Simulation summary

According to HSEsol, BAl3P3As (#25) has a computed direct band gap of 1.486 eV. According to M06-HF, AlGaN2 (R3m) (-0.8% biaxial strain in the (0001) plane) has a computed direct band gap of 10.61 eV. At the HSE06 hybrid DFT level, Tl2O (#164) shows a computed direct band gap of 1.175 eV. According to GFN1-xTB (tight binding), ordered Sn0.1Ge0.3Si0.6 (#160) (+2.4% isotropic strain within the (0001) plane) (remark: doubtful: the gap is so narrow that the bands may be crossed or inverted) has a computed direct band gap of 0.017 eV. According to OFR2, pyrite-type TiO2 (Pa-3) has a computed direct band gap of 1.864 eV. In the lab, TiO2 (anatase, I41/amd) shows a smallest direct gap of 3.98 eV (experiment quoted from earlier work). According to DFT (PBEsol), Sr2PdTeO6 (#12) has a computed direct band gap of 1.359 eV. According to rVV10, Pd2GeO6 (C2/m) has a computed direct band gap of 1.407 eV. According to DFT (PBEsol), ordered Si0.5Ge0.5 (#156) has a computed direct band gap of 0.630 eV. According to GLLB-SC, HfSnO4 (#31) has a computed direct band gap of 3.190 eV. According to HSE06 hybrid DFT, InAlBAs3 (#31) (lattice fixed to that of InAlBP3) has a computed direct band gap of 0.770 eV. At the DD-PBE0 level, Zr2Pt2GaSb (#122) shows a computed direct band gap of 1.313 eV. At the DFT (PBEsol) level, BeHg3S4 (#121) shows a computed direct band gap of 0.434 eV.